1. B1 BiLa, lattice parameters set to LaSb values: GGA-PBE K0 57 GPa [expt.: BiLa (rock salt (B1), Fm-3m): bulk modulus = 52 GPa (powder, high-pressure synchrotron XRD)]
2. tetragonal BaO3Ti, +1.6% (110) biaxial strain: rigid-ion Morse (force field) (remark: doubtful) average volume per atom 13.1 Å^3/atom [expt.: unstrained BaO3Ti (P4mm): volume = 12.86 Å³/atom (diffraction)]
3. AlGaIn2O6 (Cm): optB88-vdW electron effective mass 0.19 m_e
4. PtCuAl2 (P2/m), -3% biaxial strain in the (001) plane: EAM (force field) (remark: doubtful: it relaxed to a cell whose proportions differ from the given one's by over 8%) average volume per atom 13.8 Å^3/atom